Computed values

At the r2SCAN level, HfPtB (space group Pmmm) shows a calculated VBM–CBM gap of 0.00 eV. At the r2SCAN+rVV10 level, RbGaGe (space group P4/nmm) shows a net magnetization of 0.00 Bohr magnetons per atom. According to HSE06, Ge3N4 (space group P-6) has a calculated VBM–CBM gap of 2.95 eV. According to r2SCAN, Ca3Sn2O7 (space group Pnma) has a theoretical density of 4.96 g cm⁻³, a formation energy with respect to competing phases of 28 meV per atom and a cohesion energy of 5.33 eV/atom. According to HSE06, Ag2TeCl6 (space group R-3) has a calculated VBM–CBM gap of 3.45 eV. According to r2SCAN, AlB2-type ScB2 (space group P6/mmm) has a modulus of rigidity of 204 GPa and an E of 455 GPa. When it is measured, the Young's modulus is 480 GPa (experiment quoted from Levchenko et al.). According to r2SCAN+rVV10, Na2Ba4C12H7 (space group P-3m1) has a bulk elastic modulus of 83 GPa. At the r2SCAN level, Hf2TiN3 (space group I4/mmm) shows a bulk elastic modulus of 276 GPa.